Calculated properties

Experiment gives unstrained BaSi2 (Pnma) a volume of 29.03 Å³/atom (diffraction). GGA-PBEsol predicts that orthorhombic barium silicide (+1.2% biaxial strain in the (100) plane) has a volume of 28.4 Å³/atom.
vdW-DF-C09 gives orthorhombic Sn$_{4}$Pd in #68 (+2% uniaxial strain along [100]) an energy relative to the unstrained cell of 2.788 meV/atom and a uniaxial stress, positive in tension of 1.361 GPa.
optB86b-vdW gives rhombohedral CGa$_{4}$Cl$_{6}$O in #160 a mean electron mass of 1.26 m_e.
r²SCAN predicts that tetragonal calcium titanium trioxide perovskite (+1.5% uniaxial strain along [110]) has an energy relative to the unstrained cell of 2.230 meV/atom and a uniaxial stress, positive in tension of 4.184 GPa.
DFT-LDA predicts that monoclinic In$_{2}$CuAu$_{2}$ in #12 has a density of states within about 0.2 eV of the Fermi level of 0.297 states/eV per atom.
PBEsol+DMFT predicts that cubic InRh$_{2}$Fe in #221 has a largest lasting moment of a d shell in the paramagnet of 3.012 μB and a largest instantaneous moment of a d shell of 3.148 μB.
SevenNet-0 (machine-learned potential) gives trigonal Pt$_{2}$Si$_{3}$ in #164 a volume of 16.0 Å³/atom.
DFT-LDA gives monoclinic C$_{5}$H$_{8}$Te$_{3}$ in #15 (at 6 GPa) a hole mass (harmonic mean over directions) of 0.285 m_e.
LDA (VWN) gives HfAlGe in Cmcm (+1.5% biaxial strain in the (001) plane, other dimensions held) a density of states within about 0.2 eV of the Fermi level of 0.433 states/eV per atom.
r²SCAN gives Ta5Nb3Mn4In4 in I4mm (at 7.5 GPa) a density of states within about 0.4 eV of the Fermi level of 0.619 states/eV per atom.
rSCAN gives SrCa3O4 in Pm-3m a volume of 14.7 Å³/atom.
GGA-PBEsol gives monoclinic AlMo$_{4}$Ti in #12 (+0.75% uniaxial strain along [001]) a volume of 15.3 Å³/atom.